Computed values

Formula	Symmetry	Method	Elastic stiffness constant C33 [GPa]	Elastic stiffness constant C44 [GPa]	Elastic stiffness constant C66 [GPa]	experiment
brucite (Mg(OH)₂)	-	HSE06+D3	81.1	32.1	64.1	C33 46.3 GPa (brucite, trigonal, single crystal, 300 K, Brillouin scattering), C44 21.7 GPa (brucite, trigonal, single crystal, 300 K, Brillouin scattering)
rocksalt HfN	Fm3̄m	LAK	601	121	121	C44 150 GPa (295 K, neutron scattering)
MgAgAs-type ErPdSb	-	AM05	164	54.9	54.9	-
calcite-type MnCO₃	-	LDA	135	47.8	68.2	C33 133 GPa (Brillouin scattering), C44 44.5 GPa (Brillouin scattering), C66 66 GPa (Brillouin scattering)
hexagonal Os	P6₃/mmc	BEEF-vdW	803	250	252	C33 819.9 GPa (single crystal, 300 K), C44 270 GPa (single crystal), C66 268 GPa (single crystal)
Nb₄AlC₃ MAX phase	-	r2SCAN+rVV10	367	171	158	-
NaMnF3	Pnma	optB88-vdW	91.4	20.7	26.4	-
B1 RbF	-	HSEsol	63.0	10.7	10.7	C44 9.25 GPa (rocksalt)
cyanospinel K₂Cd(CN)₄	-	rev-vdW-DF2	21.4	2.1	2.1	-
GaV4S8	F-43m	PBEsol	147	58.8	58.8	-
orthorhombic Fe₇C₃	Pnma	PBE	418	113	58.8	-
ulexite (NaCaB₅O₆(OH)₆·5H₂O)	-	r2SCAN0	67.5	18.8	13.1	-
cubic Mg₂Ge	-	revTPSS	114	44.4	44.4	C44 46.5 GPa (sound velocities)
Be	P63/mmc	r2SCAN+D4	406	176	153	C33 336.4 GPa (single crystal, 298 K, adiabatic), C44 154.9 GPa (hcp, single crystal, 298 K), C66 135.3 GPa (hexagonal)
cubic FeS₂	-	r2SCAN+D4	421	125	125	C44 109.4 GPa (cubic, single crystal)
SmAlO₃ perovskite	-	r²SCAN	410	152	150	-
CaIrO3	Cmcm	BLYP	307	51.2	54.5	-
layered LiCoO₂	-	HSEsol	257	69.4	162	-
clinopyroxene LiCrGe₂O₆	P2₁/c	rev-vdW-DF2	164	56.5	63.9	-
orthorhombic Cr₃C₂	Pnma	AM05	548	258	269	-
cubic ScF₃	-	B3LYP	245	19.7	19.7	-
chalcopyrite ZnGeP2	I-42d	revTPSS	124	63.4	62.4	-
cubic ErPdBi	F4̄3m	PBE0	142	48.9	48.9	-
perovskite KZnF₃	-	vdW-DF3-opt2	136	33.9	33.9	C44 38.1 GPa